First-principles data

DFT-r2SCAN predicts that Mo2GaC MAX phase (No. 194) has a volume per atom of 13.3 A^3/atom. r²SCAN+D3(BJ)-ATM predicts that C9H4Cl3IO (No. 2) (at 1.5 GPa) has a volume per atom of 13.6 A^3/atom. In the lab, C9H4Cl3IO (P-1) at ambient pressure shows a volume of 15.76 Å³/atom (296 K, diffraction). r²SCAN+D3(BJ) gives InB7P6As2 (No. 156) (-1.6% biaxial strain in the (0001) plane) a volume per atom of 13.1 A^3/atom. PET-OMat-S+D3(BJ) (machine-learned potential) gives C8H2Cl4O4 (No. 12) (at 4.5 GPa) a volume per atom of 11.8 A^3/atom.